First-principles data

Ga4AlP2As3 in R3m, -0.5% biaxial strain in the (0001) plane by PET-OMAD-S (machine-learned potential) => energy relative to the unstrained cell 0.547 meV/atom, mean in-plane stress, positive in tension -0.813 GPa
CsGaS₂-mC16 in C2/c, +1.2% biaxial strain in the (001) plane by DFT-LDA (remark: doubtful: it includes the strain energy of another functional's geometry) => energy relative to the unstrained cell 7.034 meV/atom
BiAlO₃ in R3m, +1.5% uniaxial strain along [11-20], other dimensions held by PW91 => hole mass (harmonic mean over directions) 1.401 m_e, energy relative to the unstrained cell 1.963 meV/atom, uniaxial stress, positive in tension 3.969 GPa
Ge₂SSe in Pm, +3% biaxial strain in the (001) plane, other dimensions held by DFT-LDA => calculated smallest direct gap 0.940 eV; vs measured: unstrained Ge2SSe (alloy, Pnma): smallest direct gap 1.38 eV (polarised absorption and photoreflectance)
rock-salt CrN in Fm-3m by DFT (PBEsol) (remark: not the ground state) => net magnetic moment 0.92 μB/atom
Fe in Fm-3m by DFT (PBE) (remark: doubtful) => density of states within about 0.2 eV of the Fermi level 1.608 states/eV per atom, mean Fermi velocity 3.759 10⁵ m/s, shear modulus (Hill average) 172.0 GPa, Young's modulus (Hill average) 429.4 GPa, elastic constant C11 422.4 GPa, elastic constant C12 215.8 GPa; vs measured: Fe (Im-3m): shear modulus 82 GPa (polycrystal, electrolytic), Young's modulus 212 GPa (polycrystal, 293 K, flexural resonance)
PbCd4Se5 in Imm2, +1.5% biaxial strain in the (010) plane by DFT (PBE) => lattice constant a 4.492 Å, lattice constant b 22.44 Å, lattice constant c 6.390 Å, density 5.423 g/cm³, mean distance to the nearest neighbour 2.721 Å, shortest distance from Se to its first shell of neighbours 2.689 Å
θ-TaN in P6̄m2 by AM05 => density of states within about 0.2 eV of the Fermi level 0.035 states/eV per atom
W2GeSi3 in Amm2, -3% biaxial strain in the (100) plane by DFT (PBEsol) => energy relative to the unstrained cell 49.79 meV/atom, mean in-plane stress, positive in tension -20.31 GPa
Ti₅SnN₆ in C2/m by PET-MAD-S 1.6 (machine-learned potential) => shear modulus (Hill average) 165.3 GPa, Young's modulus (Hill average) 407.9 GPa
GeC₂O₆ in C222 by MACE-MPA-0 (machine-learned potential) => formation energy -1.07 eV/atom
CsBaSb4 in Pm, -0.5% biaxial strain in the (100) plane by DFT (PBE) => lattice constant a 5.506 Å, lattice constant b 4.295 Å, lattice constant c 10.54 Å, density 5.127 g/cm³, mean distance to the nearest neighbour 3.166 Å, shortest distance from Ba to its first shell of neighbours 3.503 Å
W₂Mo₂Se₇Te in P3m1, +2% biaxial strain in the (0001) plane by PBE+D3(BJ) => lattice constant a 3.371 Å, lattice constant c 25.57 Å, density 8.180 g/cm³, mean distance to the nearest neighbour 2.562 Å, shortest distance from W to its first shell of neighbours 2.553 Å, longest distance from W to its first shell of neighbours 2.554 Å
WTiNb₂O₈ in Pm by DFT (PBEsol) => lattice constant a 4.836 Å, lattice constant b 2.866 Å, lattice constant c 9.691 Å, density 6.745 g/cm³, mean distance to the nearest neighbour 1.980 Å, β of the conventional cell 90.93 °
Zn₄S₃Te in Cm by PET-MAD-S 1.6 (machine-learned potential) => shear modulus (Hill average) 30.20 GPa, Young's modulus (Hill average) 78.54 GPa, Poisson's ratio (Hill average) 0.300, longitudinal speed of sound in a polycrystal 4.778 km/s, transverse speed of sound in a polycrystal 2.552 km/s, elastic Debye temperature 304.2 K
Cs₂S₃ in Cmc2₁ by DFT-LDA => calculated band gap 1.22 eV